{"formula": "In2GaN3", "sg": "Cmc21", "xc": "DFT (PBE)", "E_f [eV/atom]": -0.03}
{"formula": "GeSiO4", "sg": "P-421m", "xc": "DFT (PBEsol)", "E_f [eV/atom]": -2.27}
{"formula": "ordered InSe0.5S0.5", "sg": "P3m1", "case": "isolated sheet, 1 monolayer", "xc": "PBE+D4", "remark": "doubtful: it includes the strain energy of another functional's geometry", "E_f [eV/atom]": -0.47}
{"formula": "SnGe3", "sg": "P-3m1", "xc": "PET-OMat-S (machine-learned potential)", "E_f [eV/atom]": 0.04}
{"formula": "Li2CO3 (lithium carbonate)", "sg": "C2/m", "experimental value": "Li2CO3 (C2/c): formation enthalpy -1200 kJ/mol (thermochemical compilation)", "xc": "r2SCAN meta-GGA", "E_f [eV/atom]": -1.94}
{"formula": "spinel cadmium cobaltite", "xc": "DFT (PBE)", "E_f [eV/atom]": -1.05}
{"formula": "HfMoP", "sg": "P-62m", "xc": "PET-MAD-S 1.6 (machine-learned potential)", "E_f [eV/atom]": -1.04}
{"formula": "NiPdGe2", "sg": "Pmn21", "xc": "DFT (PBE)", "E_f [eV/atom]": -0.35}
{"formula": "TiNbAlC", "sg": "P-6m2", "xc": "r2SCAN meta-GGA", "remark": "doubtful: it includes the strain energy of another functional's geometry", "E_f [eV/atom]": -0.75}
{"formula": "Sr2HfRuO6", "sg": "P4/mmm", "xc": "MACE-MPA-0 (machine-learned potential)", "E_f [eV/atom]": -2.71}
{"formula": "Bi2ScFeO6", "sg": "R3", "xc": "SCAN", "remark": "doubtful: it includes the strain energy of another functional's geometry", "E_f [eV/atom]": -2.01}
{"formula": "Mg4I7Br", "sg": "P3m1", "xc": "PBE+D3(BJ)", "E_f [eV/atom]": -1.41}
{"formula": "ordered KTa0.5Nb0.5O3", "sg": "Fm-3m", "xc": "SevenNet-l3i5 (machine-learned potential)", "E_f [eV/atom]": -2.55}
{"formula": "ZrSnS4", "sg": "P2/m", "case": "isolated sheet, 1 monolayer", "xc": "rVV10", "E_f [eV/atom]": -0.95}
{"formula": "K6BiSbS8", "sg": "Cm", "xc": "DFT (PBE)", "E_f [eV/atom]": -0.85}
{"formula": "Ti2NbVO8", "sg": "P1", "xc": "DFT (PBEsol)", "E_f [eV/atom]": -2.82}
{"formula": "TaP", "sg": "P-6m2", "xc": "DFT-LDA", "remark": "doubtful: it includes the strain energy of another functional's geometry", "E_f [eV/atom]": -1.02}
{"formula": "ZrVCo2Si2", "sg": "Pmn21", "xc": "r2SCAN meta-GGA", "remark": "doubtful: it includes the strain energy of another functional's geometry", "E_f [eV/atom]": -0.63}
{"formula": "LaYSb2", "sg": "R-3m", "xc": "DFT (PBEsol)", "remark": "doubtful: it includes the strain energy of another functional's geometry", "E_f [eV/atom]": -1.23}
{"formula": "ordered NiGaS2Br1.5Cl0.5", "case": "isolated sheet", "xc": "r2SCAN meta-GGA", "E_f [eV/atom]": -0.65}
{"formula": "TiTaCN", "sg": "R3m", "xc": "r2SCAN meta-GGA", "E_f [eV/atom]": -1.27}
{"formula": "ordered Mg0.5Zn0.5O", "sg": "Pmc21", "xc": "r2SCAN meta-GGA", "E_f [eV/atom]": -2.25}
{"formula": "ordered AlSb0.5As0.5", "sg": "Pmc21", "xc": "WC", "remark": "doubtful: it includes the strain energy of another functional's geometry", "E_f [eV/atom]": -0.27}
{"formula": "LaYNb2O8", "sg": "C2", "xc": "DFT (PBE)", "E_f [eV/atom]": -3.14}